DFT results

* Li2HfI6 [P-31m]: r²SCAN+rVV10 calculated smallest direct gap 2.494 eV
* Cd2Zn2Se3Te [R3m]: M06-SX calculated smallest direct gap 1.398 eV
* CaCdAsH [P63mc]: HSE06 calculated smallest direct gap 1.929 eV
* chalcopyrite GeN2Zn, (001)-plane biaxial strain: +1%: HSE06 calculated smallest direct gap 2.922 eV [experimental value: unstrained GeN2Zn (orthorhombic, Pna21): band gap = 3.3 eV]
* La3AuS6 (lanthanum gold sulfide) [P-1], (001)-plane biaxial strain: -2.4%: HSE06 calculated smallest direct gap 1.832 eV, E_strain 10.07 meV atom⁻¹, ⟨σ∥⟩ (tension positive) -2.628 GPa
* LaBiO4 (lanthanum bismuth oxide) [C2/c]: r2SCAN calculated smallest direct gap 1.503 eV
* ordered RbTa0.75Nb0.25O3 [Im-3m], in the unit cell of K4Ta3NbO12: PBEsol calculated smallest direct gap 1.978 eV
* anatase O2Ti: r2SCAN calculated smallest direct gap 2.877 eV [experimental value: smallest direct gap = 3.5 eV (anatase)]
* LaYO3 (lanthanum yttrium oxide) [P-6m2]: HSE06 calculated smallest direct gap 3.519 eV
* HfTi3O8 [C222]: ωB97X calculated smallest direct gap 8.786 eV
* CdLi2Se4Si [I-4], uniaxial strain ε = -0.8% along [100]: AM05 calculated smallest direct gap 2.471 eV
* ZrS2 (zirconium sulfide) [C2/m]: r²SCAN+D3(BJ) calculated smallest direct gap 1.408 eV
* AlBP2 [P-4m2]: GW (G0W0@PBE) calculated smallest direct gap 1.476 eV
* Tl3TeBr [C2/m]: PBEsol calculated smallest direct gap 0.651 eV
* SiP [R-3m], -1% biaxial strain in the (0001) plane: sX-LDA calculated smallest direct gap 2.400 eV [experimental value: unstrained SiP (Cmc21): band gap = 1.71 eV]
* AsBaO8PZr [Cm], (001)-plane biaxial strain: -1.6%: r2SCAN calculated smallest direct gap 4.843 eV
* 4H-CSi: DD-RSH-CAM calculated smallest direct gap 4.621 eV [experimental value: CSi (cubic, F-43m): smallest direct gap = 6.0 eV (300 K)]
* Mg6TiO8 (magnesium titanium oxide) [Fm-3m]: DD-RSH-CAM+SOC calculated smallest direct gap 7.874 eV
* CuBSSe [Cc]: HSE06 calculated smallest direct gap 2.372 eV, harmonic average of the effective mass of holes over crystal directions 0.383 mₑ, VRH shear modulus G 57.62 GPa, polycrystalline Young's modulus (Hill) 146.1 GPa, Poisson's ratio (Hill) 0.268, longitudinal sound speed in the polycrystalline material 6.049 km s⁻¹
* CaSc2SnO6 (calcium scandium tin oxide) [R3]: r2SCAN calculated smallest direct gap 4.419 eV
* intermetallic Nb2FePtSn2 [I-42d]: r²SCANh calculated smallest direct gap 1.326 eV
* Co2GeS4 [I-42m]: HSE06 calculated smallest direct gap 2.878 eV, maximum local spin moment 2.467 Bohr magnetons
* Li2O4PTl [I-42m], uniaxial strain ε = -1.5% along [100]: HSE06 calculated smallest direct gap 4.484 eV, E_strain 0.217 meV atom⁻¹, uniaxial stress σ (positive in tension) -0.395 GPa
* ordered Cd2PbS0.5Se2.5 [P3m1]: HSE06 calculated smallest direct gap 1.968 eV